First-principles data

Ba2CaOsO6 (Fm-3m) by DFT (r2SCAN) (remark: doubtful: it includes the strain energy of another functional's geometry) -> formation energy -2.53 eV atom⁻¹
Ba₄Ni₆WO₁₆ (No. 119) by PBE+U -> formation energy -1.79 eV atom⁻¹
CsPbClI₂ (No. 47) by DFT (PBE) -> formation energy -1.26 eV atom⁻¹
MgAg₂In (No. 225), on the lattice of MgAg2Cd by DFT (PBEsol) -> near-Fermi-level density of states (DOS, window half-width ≈ 0.2 eV) 0.201 states/eV per atom, mean Fermi speed 14.18 10⁵ m/s
Hf₂CN (No. 47) by DFT (PBE) -> average volume per atom 12.1 Å^3/atom
ScGaO3 (C2/m) by DFT (PBEsol) -> conduction-band effective mass 0.43 m_0
ordered InBr₀.₅I₀.₅ (No. 8), +2% biaxial strain in the (001) plane, other dimensions held by DFT (LDA) -> ΔE vs. the undeformed cell 4.090 meV atom⁻¹, average in-plane stress (σ_xx + σ_yy)/2 (tensile > 0) 1.037 GPa
IrCu₃ (No. 12) by PET-OMat-S (machine-learned potential) -> lowest zone-centre optic mode frequency (negative when imaginary) 92.96 cm^-1
Sn₃N₄ (tritin tetranitride) (No. 159) by DFT (PBE) (remark: doubtful: the gap is so narrow that the bands may be inverted) -> conduction-band effective mass 0.09 m_0
CrZrCN (No. 160), -1.5% biaxial strain in the (0001) plane by r²SCAN+rVV10 (remark: not the ground state; doubtful) -> average volume per atom 10.6 Å^3/atom
CdI2-type magnesium diiodide by r²SCAN+D3(BJ) -> computed E_g 4.15 eV
Rb₅AgTe₃ (No. 189) by DFT (PBEsol) -> formation energy -0.75 eV atom⁻¹
HfVSiGe (Pmm2) by DFT (PBE) -> average volume per atom 16.1 Å^3/atom
LaFeAl2O6 (P4/mmm) by DFT (r2SCAN) (remark: doubtful) -> near-Fermi-level density of states (DOS, window half-width ≈ 0.2 eV) 0.113 states/eV per atom, spin polarization near the Fermi level -98.70 %
K₆AuCuO₂ (No. 187) by MACE-MPA-0 (machine-learned potential) -> formation energy -0.60 eV atom⁻¹
CLYC (caesium lithium yttrium chloride) by PET-OMat-S+D3(BJ) (machine-learned potential) -> average volume per atom 28.4 Å^3/atom; vs lab value: volume = 28.82 Å³/atom (diffraction)